DFT results

## Ba3FeNb2O9 [P-3m1]
r²SCAN results
volume: 13.7 A^3/atom

## Sc4FeAl3 [P4/mmm, no. 123]
r²SCAN results
volume: 18.2 A^3/atom

## Hf4Te3SH4Br4 [R3m, no. 160]
PET-OMat-S+D3(BJ) (machine-learned potential) results
volume: 19.5 A^3/atom

## Co2Cu2Al [I4/mmm, no. 139]
SevenNet-l3i5 (machine-learned potential) results
remark: doubtful: it relaxed to a cell whose proportions differ from the given one's by over 8%
volume: 11.6 A^3/atom

## CaPtGe [P-62m, no. 189]
r²SCAN results
volume: 19.5 A^3/atom
observed: CaPtGe (Pnma): volume = 19.59 Å³/atom (diffraction)

## SrGa6 [P4/mmm]
MACE-MPA-0 (machine-learned potential) results
volume: 21.5 A^3/atom

## RbK2Bi [P-6m2, no. 187]
r2SCAN+D4 results
volume: 46.8 A^3/atom

## Hf11TiN16 [Pm]
HSE06 results
volume: 11.9 A^3/atom

## NaAg3Te4O14 [C2/m, no. 12]
r²SCAN results
volume: 12.7 A^3/atom

## Rh4Ni [Immm, no. 71]
PET-OMat-S (machine-learned potential) results
volume: 13.5 A^3/atom

## VCo2Si3 [R3m, no. 160]
PBEsol results
volume: 12.8 A^3/atom

## SnGeSSe [P21/m]
r2SCAN+rVV10 results
volume: 24.3 A^3/atom

## La2CuCoGe4 [Pm, no. 6]
HSE06 results
volume: 19.5 A^3/atom

## Mg5HfAu6 [C2/m, no. 12]
MACE-MPA-0 (machine-learned potential) results
volume: 18.4 A^3/atom

## AlNbO4 (aluminium niobate) [I4_1md, no. 109]
r²SCAN results
volume: 10.3 A^3/atom

## NbVGe2Sb2 [P4mm]
PET-OMat-S (machine-learned potential) results
volume: 18.5 A^3/atom